DFT results

## CaMgS2 (P4/mmm)
RPA@r2SCAN results
E_f: -2.09 eV per atom

## CdY2Ag (P4/mmm)
HSE06 results
density of states within about 0.2 eV of the Fermi energy: 0.601 states/eV per atom
average v_F: 5.094 10⁵ m/s

## L12 MnPt3
MGGAC results
magnetic moment per atom: 1.19 μB/atom
experimental value: saturation moment per atom = 1.01 μB (Cu3Au type, 0 K, ordered state)

## Mo2CuRh (I4/mmm)
HSE06 results
E_f: 0.15 eV per atom

## Zr4RuAlC2 (P-6m2)
PET-OMat-S (machine-learned potential) results
bulk modulus: 135 GPa

## VRh3 (R-3m)
revTPSS results
calculated electronic band gap: 0.00 eV

## InGa5TlSb7 (R3m)
HSE06 results
calculated electronic band gap: 0.00 eV

## RuPt5 (Cmmm)
MACE-MPA-0 (machine-learned potential) results
G_H: 85.46 GPa
E_Hill: 231.4 GPa
Poisson's ratio (Hill): 0.354
polycrystalline longitudinal sound velocity: 4.406 km s⁻¹
transverse elastic wave velocity in the polycrystal: 2.096 km s⁻¹
Debye temperature from elastic wave velocities: 282.6 K

## V2Co3Ni (Cmmm), at 2.5 GPa
r2SCAN results
lattice parameter a: 3.570 Å
b-axis length: 10.81 Å
unit-cell edge length c: 3.360 Å
volumetric mass density: 8.639 g/cc
avg. NN distance r_NN: 2.426 Å
shortest bond length from Ni to its first coordination sphere: 2.451 Å

## InP, +3.6% shear deformation between [001] and [110]
HSEsol results
calculated electronic band gap: 1.31 eV
experimental value: unstrained InP (cubic (-43m), F-43m): band gap = 1.35 eV

## Cs2LiAlCl6 (Fm-3m), +0.75% biaxial strain in the (111) plane
vdW-DF-cx results
E_strained − E_unstrained: 0.575 meV atom⁻¹
average in-plane stress (tensile positive): 0.473 GPa

## BiPS2I2 (Pm), in the unit cell of BiPSe2I2
r2SCAN+D3(BJ) results
avg. NN distance r_NN: 2.602 Å
first-shell ⟨d⟩ at the S site: 2.417 Å

## AlAs (P42/mnm)
PET-OMAD-S (machine-learned potential) results
average volume per atom: 24.0 Å^3/atom
experimental value: AlAs (F-43m): volume = 22.67 Å³/atom (diffraction)

## Sr2Cu2SSeF2 (P4mm)
SevenNet-l3i5 (machine-learned potential) results
lowest q = 0 optical phonon frequency ν_opt (minus sign if imaginary): 54.85 cm-1

## VWN (P31m)
HSE06 results
density of states within about 0.2 eV of the Fermi energy: 0.485 states/eV per atom

## AgNCO (P21/m), -1.5% axial strain in the [100] direction
HSE06+D3 results
average volume per atom: 15.8 Å^3/atom
experimental value: unstrained AgNCO (P21/m): volume = 14.89 Å³/atom (diffraction)

## B1 HfN, +1% biaxial strain parallel to (111)
PBEsol results
density of states within about 0.2 eV of the Fermi energy: 0.300 states/eV per atom
average v_F: 10.88 10⁵ m/s
free-carrier plasma energy averaged over all directions: 9.165 eV
intraband plasma frequency ω_p (E ∥ ab): 9.190 eV
free-carrier plasma energy in the c direction: 9.114 eV
product of resistivity and electron mean free path, averaged over directions: 6.633 10⁻¹⁶ Ω m²
experimental value: HfN (Fm-3m): plasma energy = 7.3 eV (film, 295 K, Drude-Lorentz fit to published optical spectra)

## BaTaNbO6 (Cm)
HSE12+SOC results
calculated E_g^dir: 5.783 eV

## rhombohedral Sb (R-3m)
HSE06 results
ω_max(Γ) of the simulation cell: 168.1 cm-1

## ZrTiS4Br4 (C2)
LDA results
E_f: -1.36 eV per atom

## ScSeF (P4/nmm)
LDA results
electron band mass: 0.49 m0

## BaRuGa3 (I4mm)
MACE-MPA-0 (machine-learned potential) results
E_f: -0.33 eV per atom

## Mg4SnSiO8 (F-43m)
r2SCAN results
average κ_L at room temperature: 11.49 W m⁻¹ K⁻¹
average lattice thermal conductivity of the isotopically pure crystal at room temperature: 11.74 W m⁻¹ K⁻¹

## alpha-NbPd3, -0.5% biaxial strain parallel to (110)
r2SCAN+SOC results
density of states within about 0.2 eV of the Fermi energy: 0.450 states/eV per atom
average v_F: 4.745 10⁵ m/s
E_strained − E_unstrained: 0.908 meV atom⁻¹
average in-plane stress (tensile positive): -1.935 GPa